At the CHGNet 0.3.0 (machine-learned potential) level, Ti4C3N in R-3m (+2.4% biaxial strain in the (0001) plane) shows an energy relative to the unstrained cell of 12.66 meV/atom and a mean in-plane stress, positive in tension of 8.153 GPa.
According to DFT-PBE, cubic potassium silicofluoride in Fm-3m (+3% biaxial strain in the (001) plane) has a volume of 16 Å³/atom. Experiment gives unstrained K2SiF6 (Fm-3m) a volume of 14.99 Å³/atom (diffraction).
According to DFT (LDA), Al6Ni5Pd in C2/m (+1.5% biaxial strain in the (010) plane, other dimensions held) has a density of states within about 0.4 eV of the Fermi level of 0.416 states/eV per atom.
At the DFT (LDA) level, Al3In2As5 in R3m shows a hole mass (harmonic mean over directions) of 0.133 m_e.